{"compound": "Na3PSe4", "space_group": "Pmn21", "method": "PET-MAD-S 1.6 (machine-learned potential)", "volume [Å³/atom]": 29.8}
{"compound": "Hf5ScN4", "space_group": "C2/m", "method": "TM", "theoretical band gap [eV]": 0.00}
{"compound": "PtRhNiAl3", "space_group": "P4mm", "system": "+2.4% uniaxial strain along [110]", "method": "GGA-PBEsol", "volume [Å³/atom]": 13.2}
{"compound": "trinickel tetrasulfide (Ni3S4)", "space_group": "R-3m", "method": "r2SCAN+rVV10", "volume [Å³/atom]": 15.0, "expt.": "Ni3S4 (Fd-3m): volume 16.05 Å³/atom (diffraction)"}
{"compound": "Cu3K2RbP2", "space_group": "R-3m", "method": "GGA-PBEsol", "lowest optical phonon frequency at Γ (imaginary shown as negative) [1/cm]": 68.99}
{"compound": "3R-Lu2CCl2", "system": "under uniaxial strain of -2% in the [1-100] direction", "method": "r2SCAN+D3(BJ)", "a-axis lattice constant [angstrom]": 3.537, "unit cell dimension c [angstrom]": 27.17, "ρ_calc [g/cm³]": 7.238, "nearest-neighbor distance averaged over all atoms [angstrom]": 2.517, "distance from carbon to the closest atom in its first coordination shell [angstrom]": 2.406, "longest C bond length in the first coordination shell [angstrom]": 2.442, "expt.": "unstrained Lu2CCl2 (3R, R-3m): a = 3.602, c = 27.16 Å"}
{"compound": "C4H9PO4S", "space_group": "Pc", "method": "r2SCAN+D3(BJ)", "average electron effective mass [m₀]": 3.07}
{"compound": "dimanganese trioxide (Mn2O3)", "space_group": "R-3", "method": "HSE06 hybrid DFT", "theoretical band gap [eV]": 0.00, "expt.": "Mn2O3 (ζ, perovskite, P-1): band gap 0.45 eV (direct)"}
{"compound": "NaGaO2", "space_group": "R-3m", "system": "on the lattice of AgGaO2", "method": "TASK", "theoretical smallest direct gap [eV]": 3.923}
{"compound": "Sn2CsBr5", "space_group": "I4/mcm", "method": "PBEsol+D3", "remark": "doubtful", "average electron effective mass [m₀]": 0.39}
{"compound": "InCuAgY", "space_group": "F-43m", "method": "PET-OMat-S (machine-learned potential)", "vL (polycrystal) [km/s]": 3.797, "vt (polycrystal) [km/s]": 1.852, "Debye temperature from elastic wave velocities [K]": 228.6}
{"compound": "Al5Pd2NiCo2", "space_group": "P-1", "method": "GGA-PBEsol", "density of electronic states g(E) within roughly 0.4 eV on either side of the Fermi level [states/eV per atom]": 0.552}
{"compound": "CdBrI", "space_group": "P63mc", "system": "at a pressure of 4 GPa", "method": "DSH", "theoretical band gap [eV]": 3.67}
{"compound": "dry ice (carbon dioxide)", "system": "at a pressure of 2 GPa", "method": "MS2", "remark": "doubtful", "harmonic average of the effective mass of holes over crystal directions [m₀]": 4.095}
{"compound": "In3LiAs2S2", "space_group": "P-4m2", "method": "TPSSh", "theoretical smallest direct gap [eV]": 1.127}
{"compound": "Al5CoTi2", "space_group": "P4/mmm", "method": "EAM (force field)", "remark": "without LO-TO splitting", "ω_max(Γ) [1/cm]": 313}
{"compound": "AlIn2Sc4N7", "space_group": "I4mm", "method": "GGA-PBEsol", "remark": "doubtful: the gap is so narrow that the bands may be crossed or inverted", "theoretical smallest direct gap [eV]": 0.150}
{"compound": "GaCu2AuSc4", "space_group": "R-3m", "method": "MACE-MPA-0 (machine-learned potential)", "G_VRH [GPa]": 43.11, "Hill Young's modulus EH [GPa]": 109.3, "elastic stiffness c11 [GPa]": 144.9, "elastic stiffness c12 [GPa]": 50.39, "elastic stiffness c13 [GPa]": 42.43, "elastic stiffness c33 [GPa]": 144.7}
{"compound": "Si3C4", "space_group": "C2/m", "system": "[100]–[010] shear strain: +1.5%", "method": "r2SCAN meta-GGA", "average electron effective mass [m₀]": 0.39}
{"compound": "Zn12RbCs2As9", "space_group": "Cmmm", "method": "PET-MAD-S 1.6 (machine-learned potential)", "lowest optical phonon frequency at Γ (imaginary shown as negative) [1/cm]": 50.33}
{"compound": "TlBiCa2S5", "space_group": "Cmc21", "system": "at a pressure of 6 GPa", "method": "PBE0-1/3", "theoretical band gap [eV]": 2.44}
{"compound": "orthorhombic perovskite VScO3", "system": "under uniaxial strain of +0.5% in the [010] direction", "method": "r2SCAN meta-GGA", "maximum spin magnetic moment on a single atom [Bohr magnetons]": 1.592, "E(ε) − E(0) [meV/atom]": 0.163, "uniaxial tensile stress (negative in compression) [GPa]": 0.978}
{"compound": "Pb2IrO4", "space_group": "P4/mmm", "method": "r2SCAN meta-GGA", "remark": "doubtful: a missing or small moment may come from starting with too little spin, or none", "volume [Å³/atom]": 16.4}
{"compound": "C6H4S4", "space_group": "P21/c", "system": "at a pressure of 6 GPa", "method": "r2SCAN+D3(BJ)", "longest C bond length in the first coordination shell [angstrom]": 1.344, "ΔV/V [%]": -19.57}